Crystal & Symmetry & Case & experimental value & Theory & Remark & Result \\
\hline
wurtzite CdTe & - & neutral cadmium vacancy (V$_{Cd}$), 36-atom cell & CdTe (P63mc): band gap = 1.47 eV (film, UV-Vis absorption) & r2SCAN meta-GGA & doubtful: the moment doesn't fit the electron count, so bands are partly filled on this k-mesh & calculated widest DOS gap near the Fermi level E$_F$ 1.175 eV; calculated E$_{gap}$ (HOMO-LUMO) 0.000 eV \\
KMnO₂ & Pnma, no. 62 & V(O)× center (5-fold site), 32-site supercell & - & DFT (PBEsol) & - & calculated widest DOS gap near the Fermi level E$_F$ 0.337 eV; calculated E$_{gap}$ (HOMO-LUMO) 0.337 eV \\
ordered Si$_{0.5}$Ge$_{2.5}$N$_4$ & R$\bar{3}$m & - & - & r2SCAN meta-GGA & - & calculated widest DOS gap near the Fermi level E$_F$ 2.663 eV; calculated E$_{gap}$ (HOMO-LUMO) 2.663 eV \\
GeSi2O6 & C2 & - & - & HSE06@PBE & - & calculated widest DOS gap near the Fermi level E$_F$ 6.678 eV; calculated E$_{gap}$ (HOMO-LUMO) 6.678 eV \\
SnO2 & Pbca & neutral O vacancy (site 2 of 2), 48-atom cell & SnO2 (phase not stated): band gap = 3.5 eV (approximate value, undoped n-type) & HSE06+D3(BJ)-ATM & doubtful & calculated widest DOS gap near the Fermi level E$_F$ 1.555 eV \\
ordered CuGa$_{0.5}$Al$_{0.5}$O$_2$ & P$\bar{3}$m1 & - & CuGa0.5Al0.5O2 (alloy, R-3m): band gap = 2.84 eV (optical absorption) & HSE06+D3(BJ) & - & calculated widest DOS gap near the Fermi level E$_F$ 2.664 eV; calculated E$_{gap}$ (HOMO-LUMO) 2.664 eV \\
Ge3Si3N8 & P-6 & neutral N vacancy (next to 1 Ge and 2 Si), 28-atom cell & - & DFT (PBEsol) & - & calculated widest DOS gap near the Fermi level E$_F$ 0.715 eV; calculated E$_{gap}$ (HOMO-LUMO) 0.000 eV \\
SnSi4C5 & R3m & Ga substituting for Si (site 2 of 4), 1 in 12 & - & DFT (PBE) & doubtful & calculated widest DOS gap near the Fermi level E$_F$ 1.239 eV \\
ordered HfSn$_{0.5}$Si$_{0.5}$O$_4$ & I$\bar{4}$m2 & indium incorporated on the silicon sublattice (In$_{Si}$), 1 in 4 & - & DFT (PBE) & - & calculated widest DOS gap near the Fermi level E$_F$ 3.219 eV; calculated E$_{gap}$ (HOMO-LUMO) 0.000 eV \\
GaInO$_3$ & R32 & - & GaInO3 (β-Ga2O3 type, C2/m): band gap = 3.3 eV (approximate) & PBE+D4 & - & calculated widest DOS gap near the Fermi level E$_F$ 1.733 eV; calculated E$_{gap}$ (HOMO-LUMO) 1.733 eV \\
ferroelectric orthorhombic ZrO$_2$ & - & neutral oxygen vacancy (V$_{O}$) (4-fold site), 24-atom cell & undoped ZrO2 (phase not stated): band gap = 5.8 eV & HSE06@PBE & - & calculated widest DOS gap near the Fermi level E$_F$ 3.293 eV; calculated E$_{gap}$ (HOMO-LUMO) 1.964 eV \\
ordered WS$_{1.5}$Se$_{0.5}$ & P3m1 & neutral interstitial hydrogen (H$_{i}$), 24-atom cell & - & rev-vdW-DF2 & - & calculated widest DOS gap near the Fermi level E$_F$ 0.456 eV; calculated E$_{gap}$ (HOMO-LUMO) 0.000 eV \\
Zr$_3$Ge$_3$N$_8$ & R3 & - & - & HSE06@PBE & - & calculated widest DOS gap near the Fermi level E$_F$ 3.412 eV; calculated E$_{gap}$ (HOMO-LUMO) 3.412 eV \\
Ba$_2$OS & R$\bar{3}$m & neutral oxygen vacancy (V$_{O}$), 28-atom cell & - & optB88-vdW & doubtful: a missing or small moment may come from starting with too little spin, or none & calculated widest DOS gap near the Fermi level E$_F$ 2.087 eV \\
ordered Hg$_{0.5}$Zn$_{0.5}$S$_{0.5}$Se$_{0.5}$ & R3m & neutral mercury vacancy (V$_{Hg}$), 28-atom cell & - & HSE06 hybrid DFT & doubtful: the moment doesn't fit the electron count, so bands are partly filled on this k-mesh & calculated widest DOS gap near the Fermi level E$_F$ 1.359 eV; calculated E$_{gap}$ (HOMO-LUMO) 0.000 eV; total spin moment m$_s$ of the cell 1.25 μ_B; maximum local spin moment 0.224 μ_B \\
rhombohedral AlBiO$_3$ & R3c & tin incorporated on the bismuth sublattice (Sn$_{Bi}$), 1 in 8 & - & DFT (PBEsol) & - & calculated widest DOS gap near the Fermi level E$_F$ 1.269 eV; calculated E$_{gap}$ (HOMO-LUMO) 0.208 eV \\